Q: What does r²SCAN give for scheelite-type barium molybdate(VI) (r2SCAN+rVV10 optimized structure)?
A: The ε$_{inf}$ is 3.43.

Q: What does revPBE+D3 give for LB4 (Li$_{2}$B$_{4}$O$_{7}$) in I4$_{1}$cd, #110?
A: The ε$_{inf}$ is 2.65.

Q: What does GGA-PBEsol give for diamond (carbon)?
A: The ε$_{inf}$ is 5.87.
Measurements on it find an electronic permittivity of 5.7.

Q: What does revPBE give for Be2(BO3)(OH) in Pbca?
A: The ε$_{inf}$ is 2.56.